Calculated properties

the study of doping limits (r2SCAN, against HSE06's band edges) gives Ga2SnTe (I-42d) a depth of the n-type pinning level below the bottom of the conduction band of 0.052 eV and a Fermi-level limit for hole doping, measured upward from the top of the valence band of -0.13 eV. DFT-r2SCAN predicts that tetragonal Mg2Ir5GeB2 (P4/mbm, tetragonal) has a cell volume per atom of 12.9 A^3/atom. DFT-r2SCAN gives rhombohedral CuTaO3 (R-3c, rhombohedral) a bulk modulus K of 236 GPa. DFT-r2SCAN predicts that monoclinic Sr2V3O9 (Cc, monoclinic) has a mass density of 4.23 g/cm3, a signed distance to the hull of all other phases (positive above) of -3 meV per atom and a cohesive energy (E_coh) of 6.04 eV/atom. DFT-HSE06 predicts that monoclinic Mg5CdS6 (C2/m, monoclinic) has a calculated smallest direct gap of 3.09 eV and a calculated fundamental gap including spin–orbit effects of 3.07 eV. r2SCAN+rVV10 gives the (001) surface plane of monoclinic TeSe4 (Cc, monoclinic) (remark: may be polar) a surface formation energy of 0.26 J m⁻². r2SCAN+rVV10, averaged at 300 K gives monoclinic AgGaSeS (Cc, monoclinic) an avg. mh* of 0.63 m0. DFT-r2SCAN gives monoclinic Sr2LaSbO6 (P21/c, monoclinic) a total magnetic moment per atom of 0.00 Bohr magnetons per atom. DFT-HSE06 gives α-V2O5 a calculated smallest direct gap of 3.63 eV. In the lab, V2O5 (Pmmn) shows a smallest direct gap of 2.3 eV (powder, diffuse reflectance). DFT-r2SCAN predicts that the neutral point defect V_Y in hexagonal YRh3B2 (P6/mmm, hexagonal) has a net moment change per monovacancy (ΔM_vac) of 0.00 μB. DFT-HSE06 gives monoclinic Rb2W(O2)4 (P21/c, monoclinic) a calculated energy band gap of 4.18 eV. DFT-r2SCAN gives orthorhombic Hf3CuO (Cmcm, orthorhombic) a cell volume per atom of 15.8 A^3/atom. DFT-r2SCAN gives wurtzite BeO a mass density of 3.02 g/cm3, a signed distance to the hull of all other phases (positive above) of -2959 meV per atom and a cohesive energy (E_coh) of 6.28 eV/atom. When it is measured, the density is 3 g/cm³ (alpha, hexagonal) and the cohesive energy is 6.12 eV per atom (heats of formation). r2SCAN+U with independent particles and HSE06's gap, at 589 nm predicts that Ag2Zn2Mo3O12 (P1) (gap: HSE06, wavelength: 589, thickness: 500) has a refractive index at 589 nm (for photon energies below the direct gap) of 2.14 and an optical birefringence at λ = 589 nm (provided ħω is below the direct bandgap) of 0.039. r2SCAN+rVV10 gives orthorhombic SrSn (Cmcm, orthorhombic) a mass density of 4.99 g/cm3, a signed distance to the hull of all other phases (positive above) of -76 meV per atom, a cohesive energy (E_coh) of 3.52 eV/atom and a DOS at the Fermi level of 0.38 per eV per atom. Experiment gives it a density of 5.02 g/cm³ (CrB type, X-ray diffraction). r2SCAN+rVV10 gives the (100) surface plane of monoclinic KAg2Te2 (P21/m, monoclinic) a work function Φ of 4.56 eV.